According to DFT (PBEsol), HfMn₅O₆ (P6̄) (remark: not the ground state) has a formation energy of -1.51 eV per atom. According to PET-OMat-S (machine-learned potential), Ti₃VSi₄ (Pmmm) has a formation energy of -0.47 eV per atom. According to PET-OMat-S (machine-learned potential), TiWRu₃Ni₃ (Pmm2) has a formation energy of -0.20 eV per atom. According to r²SCAN+D3(BJ), TiGeO4 (Cmmm) has a formation energy of -2.60 eV per atom. According to MACE-MPA-0 (machine-learned potential), L12 ScPd3 (Pm-3m) has a formation energy of -0.85 eV per atom. At the DFT (PBEsol) level, ordered Na₀.₅Li₀.₅S (P6̄m2) shows a formation energy of -0.87 eV per atom. At the DFT (PBE) level, ZrCrFe (Amm2) shows a formation energy of -0.14 eV per atom. At the DFT-LDA level, Ge6SeTe5 (Cm) shows a formation energy of -0.09 eV per atom. At the PET-OMat-S (machine-learned potential) level, HfTa (P3̄m1) shows a formation energy of 0.22 eV per atom. At the revPBE level, RbLiSO (P3m1) (remark: doubtful: it includes the strain energy of another functional's geometry) shows a formation energy of -0.87 eV per atom. In the lab, SnO2 (rutile, P42/mnm) shows a formation enthalpy of -138.8 kcal/mol. At the PBE+D3(BJ) level, SnO₂ (P6₃/mmc) (remark: doubtful: it includes the strain energy of another functional's geometry) shows a formation energy of -1.04 eV per atom. According to RPBE, Ba2ZnMoO6 (Fm-3m) has a formation energy of -2.16 eV per atom. At the PET-MAD-S 1.6 (machine-learned potential) level, Pb₂CGe (Cm) shows a formation energy of 0.90 eV per atom. When MgTiO3 (R-3) is measured, the formation enthalpy is -1572 kJ/mol (powder, 298 K, quoted from thermochemical tables). At the SevenNet-0 (machine-learned potential) level, MgTiO3 (R-3c) shows a formation energy of -2.88 eV per atom. At the PET-MAD-S 1.6 (machine-learned potential) level, Cu₃F₂Br₄ (I4/mmm) shows a formation energy of -0.85 eV per atom. According to DFT-LDA, O3-NaCoO₂ has a formation energy of -1.59 eV per atom. At the DFT (PBE) level, zinc-blende GeC (F4̄3m) shows a formation energy of 0.38 eV per atom. Experiment gives Si2N2O (Cmc21) a formation enthalpy of -887.5 kJ/mol, or -1.84 eV/atom (sinoite, 298.15 K). At the DFT (PBE) level, Si2N2O (Cmc21) shows a formation energy of -1.60 eV per atom. At the DFT (PBEsol) level, ZrRuSi (P6̄2m) shows a formation energy of -0.98 eV per atom. At the DFT-LDA level, BaVSe₃ (P6₃/mmc) (FM ordering) (remark: doubtful: it includes the strain energy of another functional's geometry) shows a formation energy of -1.22 eV per atom. At the DFT (PBEsol) level, ordered Zr₀.₅Ti₀.₅As (P6̄m2) (P6̄m2-ordered, unlike-pair fraction 9%) shows a formation energy of -1.09 eV per atom. At the r2SCAN meta-GGA level, ordered Na₀.₅Li₀.₅TaO₃ (Cmmm) (remark: doubtful: it includes the strain energy of another functional's geometry) shows a formation energy of -2.89 eV per atom. At the DFT (PBEsol) level, PdNiGe (P6₃/mmc) shows a formation energy of -0.27 eV per atom. According to DFT (PBE), WNb2SnS8 (C2/m) has a formation energy of -0.71 eV per atom. At the PBE+D3 level, AsPF10 (P-1) (remark: doubtful: it includes the strain energy of another functional's geometry) shows a formation energy of -2.20 eV per atom. According to DFT (PBE), SnSi₅ (I4̄m2) has a formation energy of 0.10 eV per atom. According to MACE-MPA-0 (machine-learned potential), LaScB₆C₆ (R3m) has a formation energy of -0.10 eV per atom. According to MACE-MPA-0 (machine-learned potential), Al₄NPAs₂ (Pmm2) (remark: doubtful: it includes the strain energy of another functional's geometry) has a formation energy of -0.04 eV per atom. According to r²SCAN+rVV10+SOC, InBiSeTe₂ (R3m) has a formation energy of -0.36 eV per atom. At the DFT (PBEsol) level, CsCuO (I4/mmm) shows a formation energy of -0.98 eV per atom. According to r2SCAN meta-GGA, CsAgGe₂Cl₆ (P4/mmm) (remark: doubtful: it includes the strain energy of another functional's geometry) has a formation energy of -1.00 eV per atom. According to DFT-LDA, La₂AgZnSb₄ (P4̄m2) has a formation energy of -0.74 eV per atom.